{"formula": "orthorhombic perovskite ZrSrO3", "sg": "Pnma", "xc": "vdW-DF-cx", "a [Å]": 5.824, "b-axis lattice constant [Å]": 8.184, "c lattice constant [Å]": 5.776, "measured": "a = 5.821, b = 8.208, c = 5.801 Å (orthorhombic perovskite, Pnma setting, powder XRD, on the paper's own axes)"}
{"formula": "K3B6O10Br", "sg": "R3m", "xc": "PBE+D3", "E_form [eV atom⁻¹]": -2.39}
{"formula": "zero-dimensional perovskite PbCs4Br6", "sg": "R-3c", "xc": "r2SCAN+D3", "remark": "the highest polar mode's", "TO phonon frequency at Γ [cm^-1]": 106}
{"formula": "FeBiBa2S5", "sg": "Pnma", "xc": "DFT (r2SCAN)", "atomization energy per atom [eV atom⁻¹]": 4.29}
{"formula": "VAlTe2O8", "sg": "P21/c", "case": "geometry: r2SCAN-rVV10", "xc": "an optimally tuned hybrid with spin-orbit coupling", "calculated minimum direct energy gap [eV]": 4.71, "measured": "band gap = 2.9 eV (UV-vis diffuse reflectance)"}
{"formula": "RbScSe2O6", "sg": "P63mc", "xc": "MS2", "cell volume per atom [Å3/atom]": 16.9, "measured": "volume = 16.57 Å³/atom (298 K, diffraction)"}
{"formula": "rutile CrO2", "sg": "P42/mnm", "xc": "vdW-DF2", "cell volume per atom [Å3/atom]": 10.1, "measured": "volume = 9.50 Å³/atom (diffraction)"}
{"formula": "orthorhombic AlGdO3", "xc": "r2SCAN+rVV10", "calculated minimum direct energy gap [eV]": 4.89, "measured": "optical gap = 7.08 eV (host exciton energy)"}